crystal & symmetry & case & theory & remark & theoretical band gap [eV] & observed \\
\hline
MgTiNi & P4/nmm & - & LDA & - & 0.0 & - \\
Bi4TeSe3S2 & Cm & - & r2SCAN+D3(BJ) & - & 0.6 & - \\
Hf3Cr3As2P & P-6 & - & HSE06 & - & 0.0 & - \\
Fe3Pt4Ni2 & C2/m & (001) surface, 7.6 Å film & r2SCAN & - & 0.0 & - \\
Fe$_5$GaNi$_6$ & C2/m, monoclinic & - & HSE06 & - & 0.0 & - \\
(110) RhSn$_4$ surface & I4$_1$/acd, tetragonal & 4.4 Å film & HSE03 & - & 0.0 & - \\
(001) Ni$_3$P surface & Cmcm, orthorhombic & 9.9 Å film & HISS & - & 0.0 & bulk Ni3P (I-4): band gap = 0 eV (a metal, no gap) \\
(110) M-O$_4$TaY surface & - & 14.2 Å film & HSEsol & - & 5.3 & bulk O4TaY (C2/c): band gap = 5.0 eV (transmittance) \\
Cu$_2$Ga$_7$Sr$_3$ & C2/m, monoclinic & - & HSE06 & - & 0.0 & - \\
ordered Mg$_{0.25}$Zn$_{0.5}$Hg$_{0.25}$Se$_{0.5}$Te$_{0.5}$ & Pm, monoclinic & - & r2SCAN & - & 1.0 & - \\
(100) CoRh$_8$ surface & I4/mmm, tetragonal & 8.0 Å film & PBEsol+DMFT & not the ground state & 0.0 & - \\
PbCd3Se2Te2 & Amm2 & (010) surface, 5.0 Å film & HSE06 & - & 1.5 & - \\
HgZn2Te3 & Cc & (010) surface, 6.6 Å film & HSEsol & - & 2.1 & - \\
(001) GeTe$_4$Y$_5$ surface & I4/m, tetragonal & 6.0 Å film & LDA & - & 0.0 & - \\
(100) AuMnZn$_2$ surface & I$\bar{4}$m2, tetragonal & 8.0 Å film & PBEsol & - & 0.0 & - \\
AgGa$_2$PtSr & P4/nmm, tetragonal & - & HSE12s & - & 0.0 & - \\
Cd2Si2As3P & C2 & - & HISS & - & 2.0 & - \\
Sn2S3 & P21/m & sheet, 1 layer & HSE06 & - & 1.7 & bulk Sn2S3 (Pnma): band gap = 1.1 eV \\
AgAu$_4$Sn & - & slab cut parallel to the (010) plane, about 13 Å thick (on the ordered crystal's own axes) & sX-LDA & - & 0.0 & - \\
(010) Rh$_2$Y$_2$Zn surface & Immm, orthorhombic & 5.8 Å film & PBEsol & - & 0.0 & - \\
(110) BaCaSr$_4$ surface & P4/mmm, tetragonal & 10.0 Å film & HSE06 & - & 0.0 & - \\
Cu$_8$Sn$_3$ & C2/m, monoclinic & - & PBEsol & - & 0.0 & - \\
(001) BNi$_2$Pt surface & Cmcm, orthorhombic & 10.5 Å film & r2SCAN & - & 0.0 & - \\
Ga$_2$VZr$_6$ & - & slab cut parallel to the (10$\bar{1}$0) plane, about 13 Å thick (on the ordered crystal's own axes), with Al for the outermost Ga & HISS & - & 0.0 & - \\